Computed values

With r2SCAN+U shifted to the HSE06 gap, we obtain for Fe2P2O7 (space group C2/m) a refractive index at long wavelengths of 1.50, an electronic permittivity of 2.24, a refractive index at 589 nm of 1.51, a birefringence at long wavelengths of 0.031, a birefringence at 589 nm of 0.035 and a Abbe number of 47.

With r2SCAN+U shifted to the HSE06 gap, we obtain for manganese tungstate (space group P2₁/c) a refractive index at long wavelengths of 2.53, an electronic permittivity of 6.39, a refractive index at 589 nm of 2.77, a birefringence at long wavelengths of 0.254, a birefringence at 589 nm of 0.451 and an onset of direct absorption at 1 per μm of 1.48 eV. Measurements on MnWO4 (huebnerite, P2/c) find a refractive index of 2.22 (at 589 nm). Measurements on MnWO4 (hübnerite, P2/c) find a size of the birefringence of 0.13 (single crystal, at 589 nm). Measurements on MnWO4 (monoclinic wolframite-type, P2/c) find an electronic permittivity of 5.48 (single crystal, along b, 10 K, polarized infrared reflectivity).

Calculations on 2,5-dithiobiurea (space group C2/c) with r2SCAN+rVV10 shifted to the HSE06 gap yield a refractive index at long wavelengths of 1.86, an electronic permittivity of 3.45, a refractive index at 589 nm of 1.91, a birefringence at long wavelengths of 0.295, a birefringence at 589 nm of 0.333 and a Abbe number of 24.

Calculations on BaSrOTe (space group P4/nmm) with r2SCAN+rVV10 shifted to the HSE06 gap yield a refractive index at long wavelengths of 2.21, an electronic permittivity of 4.88, a refractive index at 589 nm of 2.35, a birefringence at long wavelengths of 0.074, a birefringence at 589 nm of 0.125 and an onset of direct absorption at 1 per μm of 2.65 eV.

Calculations on BiYbGeO₅ (space group Pbca) with r2SCAN shifted to the HSE06 gap yield a refractive index at long wavelengths of 1.89, an electronic permittivity of 3.56, a refractive index at 589 nm of 1.91, a birefringence at long wavelengths of 0.010, a birefringence at 589 nm of 0.010 and a Abbe number of 51.

With r2SCAN+rVV10 shifted to the HSE06 gap, we obtain for zinc tetracyanoborate (space group P3̄m1) a refractive index at long wavelengths of 1.62, an electronic permittivity of 2.62, a refractive index at 589 nm of 1.64, a birefringence at long wavelengths of 0.014, a birefringence at 589 nm of 0.015 and a Abbe number of 51.

Calculations on SnRbS₃ (space group P1̄) with r2SCAN+rVV10 shifted to the HSE06 gap yield a refractive index at long wavelengths of 2.23, an electronic permittivity of 4.99, a refractive index at 589 nm of 2.37, a birefringence at long wavelengths of 0.293, a birefringence at 589 nm of 0.386 and an onset of direct absorption at 1 per μm of 2.77 eV.

Calculations on Co₃Cd₂O₈ (space group P1̄) with r2SCAN+U shifted to the HSE06 gap yield a refractive index at long wavelengths of 2.66, an electronic permittivity of 7.09, a refractive index at 589 nm of 3.02, a birefringence at long wavelengths of 0.292, a birefringence at 589 nm of 0.443 and an onset of direct absorption at 1 per μm of 2.44 eV.

Calculations on zinc disulfate (space group P1̄) with r2SCAN shifted to the HSE06 gap yield a refractive index at long wavelengths of 1.59, an electronic permittivity of 2.54, a refractive index at 589 nm of 1.61, a birefringence at long wavelengths of 0.014, a birefringence at 589 nm of 0.014 and a Abbe number of 75.

Calculations on PbZnSe₂O₈ (space group R3̄) with r2SCAN shifted to the HSE06 gap + spin-orbit coupling yield a refractive index at long wavelengths of 1.95, an electronic permittivity of 3.81, a refractive index at 589 nm of 1.99, a birefringence at long wavelengths of 0.058, a birefringence at 589 nm of 0.063 and a Abbe number of 34.

With r2SCAN+U+rVV10 shifted to the HSE06 gap, we obtain for PaCrCl₆ (space group C2/m) a refractive index at long wavelengths of 1.81, an electronic permittivity of 3.29, a refractive index at 589 nm of 1.85, a birefringence at long wavelengths of 0.116, a birefringence at 589 nm of 0.140 and a Abbe number of 29.

Calculations on Cs4(O2)6Cl (space group Im-3) with r2SCAN shifted to the HSE06 gap yield a refractive index at long wavelengths of 1.93, an electronic permittivity of 3.71, a refractive index at 589 nm of 1.43, an onset of direct absorption at 1 per μm of 1.31 eV, a calculated onset above band gap of 0.00 eV and an onset of direct absorption at 10 per μm of 1.49 eV.